Simulation summary

According to HSE, Zr3Nb3Ir2 [No. 25] has a DOS near E_F (about ±0.2 eV) of 0.679 states/eV per atom.
According to PET-MAD-S 1.6 (machine-learned potential), Be2Zr [No. 191] has an E_f of -0.2 eV per atom.
At the r2SCAN+rVV10 level, GaAl3BP5 [No. 160] (biaxial ε_∥ = +2%, (0001) plane) shows a computed minimum direct band gap of 1.020 eV.
According to r²SCAN, α-Bi2O3 [P21/c] (-0.8% biaxial strain in the (001) plane) (remark: without LO-TO splitting) has a highest optical phonon frequency at Γ of 543 cm⁻¹.
According to vdW-DF-C09, PdAg [No. 51] has a DOS near E_F (about ±0.4 eV) of 0.603 states/eV per atom.
In the lab, unstrained MoGe2 (Pnma) shows a volume of 15.65 Å³/atom (diffraction). According to r2SCAN+D3(BJ), beta-MoGe2 [I4/mmm] (-1.6% uniaxial strain along [001]) has an atomic volume of 15 A^3/atom.
According to HSE, NaYSeTe [No. 160] has a computed VBM–CBM gap of 2.0 eV.
At the PET-OMAD-S+D3(BJ) (machine-learned potential) level, Ga2Se2S [No. 8] shows a softest optical mode frequency at q = 0 (negative if unstable) of 40.32 cm⁻¹.
According to DFT-LDA, Sr3CaBr8 [No. 139] has an atomic volume of 30 A^3/atom.
At the GGA-PBEsol level, Sr4AlGa3O10 [Fmm2] shows an E_f of -2.5 eV per atom.
According to r²SCAN, cristobalite-type BPO4 [I-4] (at 4 GPa) (remark: without LO-TO splitting) has a highest optical phonon frequency at Γ of 1123 cm⁻¹.
According to PET-OMat-S (machine-learned potential), Y3ScC2S2 [No. 156] has a shear modulus (VRH average) of 72.63 GPa, a VRH-averaged elastic modulus E of 178.0 GPa, an elastic modulus C11 of 202.2 GPa, an elastic modulus C12 of 60.66 GPa, an elastic modulus C13 of 55.08 GPa and an elastic modulus C33 of 227.6 GPa.
According to HSE, NaIrTe2 [No. 194] (+1.5% (0001) biaxial strain, out-of-plane dimension fixed) has a computed VBM–CBM gap of 1.0 eV.
According to r²SCAN, chalcopyrite CuGaTe2 (uniaxial [100] strain of +3%) (remark: without LO-TO splitting) has a highest optical phonon frequency at Γ of 203 cm⁻¹.
At the PET-OMAD-S (machine-learned potential) level, NaBiSe2 [R3m] shows a softest optical mode frequency at q = 0 (negative if unstable) of 75.20 cm⁻¹.
According to WC, SnSi3O8 [Cmmm] has a computed VBM–CBM gap of 3.3 eV.